Computed values

BLYP+D3 gives monoclinic LiAgCSe$_3$ (space group Cc) (pressurized to 6 GPa) a volume of 18.9 Å³/atom.

PBE predicts that cubic ordered InSb$_{0.25}$P$_{0.75}$ (space group P-43m) has a volume of 29.0 Å³/atom.

r2SCAN+D4 gives MgCuO2 (space group P-6m2) a volume of 10.7 Å³/atom.

PBEsol predicts that hexagonal HfMoN$_2$ (space group P-6m2) has a volume of 10.5 Å³/atom.

LDA gives GaN a volume of 11.2 Å³/atom. Measurements on it find a volume of 11.52 Å³/atom (diffraction).

r2SCAN gives alpha-Ti a volume of 17.3 Å³/atom. In experiments on it, the volume is 17.66 Å³/atom (diffraction).

PBEsol gives chalcopyrite MgSiN2 (space group I-42d) a volume of 10.6 Å³/atom.

PBEsol predicts that B3 MgSe has a volume of 26.1 Å³/atom.

PET-MAD-S 1.6 (machine-learned potential) predicts that rhombohedral NaAgNb$_2$O$_6$ (space group R3) (pressurized to 2 GPa) has a volume of 11.9 Å³/atom.

MACE-MPA-0 (machine-learned potential) gives smithsonite (ZnCO3) (space group R-3c) (+0.5% biaxial strain in the (0001) plane) a volume of 9.9 Å³/atom. Experimentally, unstrained ZnCO3 (R-3c) has a volume of 9.39 Å³/atom (diffraction).

PBE gives In4N3Cl3 (space group Cm) (+0.5% biaxial strain in the (001) plane) a volume of 22.4 Å³/atom.

PBEsol gives 33R-SiC (ε_[11-20] = -3%, uniaxial) a volume of 10.1 Å³/atom. In experiments on unstrained SiC (P3m1), the volume is 10.35 Å³/atom (diffraction).

PET-OMat-S+D3(BJ) (machine-learned potential) predicts that 3R-MoS$_2$ has a volume of 17.5 Å³/atom. In the lab, it shows a volume of 17.61 Å³/atom (diffraction).

PBEsol predicts that AsNbO4 (space group P-1) has a volume of 13.4 Å³/atom.

PBE predicts that trigonal TaZrC (space group P3m1) has a volume of 15.4 Å³/atom.

PBE predicts that monoclinic PtCu$_2$ (space group C2/m) (+2% (001) biaxial strain) has a volume of 13.6 Å³/atom.

PET-MAD-S 1.6 (machine-learned potential) predicts that PtPdTe4 (space group C2/m) (-1.6% biaxial strain in the (001) plane) has a volume of 25.5 Å³/atom.

revPBE gives BSb (space group F-43m) a volume of 18.5 Å³/atom.

PBE gives fluorite-type Al$_2$Cu a volume of 16.2 Å³/atom. Measurements on Al2Cu (I4/mcm) find a volume of 14.96 Å³/atom (diffraction).

PBE predicts that triclinic CuWO$_4$ (space group P-1) (ε_[010] = +0.5%, uniaxial) has a volume of 11.9 Å³/atom. When unstrained CuWO4 (P-1) is measured, the volume is 11.02 Å³/atom (diffraction).

LAK gives hexagonal LaHg$_2$ (space group P6/mmm) a volume of 29.1 Å³/atom. In experiments on it, the volume is 25.83 Å³/atom (diffraction).

rigid-ion Morse (force field) predicts that rutile GeO2 (space group P42/mnm) (at 2.5 GPa) has a volume of 9.3 Å³/atom. Experimentally, GeO2 (P42/mnm) at ambient pressure has a volume of 9.26 Å³/atom (diffraction).

r2SCAN predicts that tetragonal ThRu$_2$Ge$_2$ (space group I4/mmm) (ε_[110] = +1.6%, uniaxial) has a volume of 18.4 Å³/atom.

r2SCAN+rVV10 gives hexagonal ordered Pt$_2$Ge$_{0.5}$Si$_{0.5}$ (space group P-6m2) a volume of 15.1 Å³/atom.